Simulation summary

crystal, space group, system, functional, remark, result, measured
rhombohedral BePbSSe, "R3m, rhombohedral", -, PBE0, -, calculated direct band gap 3.497 eV, -
monoclinic Ge2Sb2Se2Te3, "Cm, monoclinic", -, PBEsol, -, minimum first-shell distance around Se 2.530 Å; longest Se–X distance (X = first-shell neighbor) 3.244 Å, -
monoclinic ordered Ge0.75Si0.25O2, "C2/m, monoclinic", -0.8% [001] uniaxial strain, GLLB-SC, -, directionally averaged hole effective mass (harmonic mean) 1.664 m_0, -
thortveitite-type indium digermanate, "C2/m, monoclinic", -, HSE06@PBE, -, calculated band-gap energy 3.77 eV, band gap = 4.43 eV
LiPbTiH6, F-43m, -, WC, -, magnetization M 0.05 Bohr magnetons per atom, -
WMo3Se2Te6, P3m1, +2.4% biaxial strain in the (0001) plane, r2SCAN+rVV10, -, cell volume per atom 25.2 Å3/atom, -
rock-salt SrS, Fm-3m, -, PET-OMAD-S (machine-learned potential), -, cell volume per atom 26.6 Å3/atom, volume = 27.27 Å³/atom (diffraction)
PtCoSi, Pm, on the lattice of PtPdSi, PBEsol, -, mean nearest-neighbor separation 2.384 Å; mean radius of the first coordination shell around the cobalt site 2.597 Å, -
SSeW, -, 2D slab, r2SCAN, doubtful, ionization potential (IP) 5.98 eV, -
monoclinic HfPtS4, "P2/m, monoclinic", -, PET-MAD-S 1.6+D3(BJ) (machine-learned potential), -, bulk modulus B 39 GPa, -
hexagonal Ca2H3O6P, "P-62m, hexagonal", +2.4% [0001] uniaxial strain, LDA, -, electron effective mass m* 0.48 m_0, -
AlF3, Pm-3m, "+3% uniaxial strain along [001], other dimensions held", HSE06@PBE, -, calculated direct band gap 10.39 eV, unstrained AlF3 (R-3c): band gap = 11.0 eV (approximate value)
orthorhombic aluminum orthoniobate (AlNbO4), "Pbcn, orthorhombic", -2.4% equibiaxial strain in (001), r2SCAN, -, lowest zone-center optical phonon frequency (negative if imaginary) 94.78 cm^-1; average high-frequency dielectric constant 5.017; mean long-wavelength refractive index 2.240, -
trigonal elemental selenium (Se), "P3_121, trigonal", +1% [0001] uniaxial strain, LDA, -, cell volume per atom 23.6 Å3/atom, unstrained Se (P3121): volume = 26.10 Å³/atom (diffraction)
trigonal SSe2TeZn4, "P3m1, trigonal", "(0001) in-plane biaxial strain of +2.4%, no out-of-plane cell relaxation", HSE06@PBE, -, calculated band-gap energy 1.16 eV, -
tetragonal HfO6Pb2Sn, "I4mm, tetragonal", -, AM05, -, formation energy per atom -1.99 eV per atom, -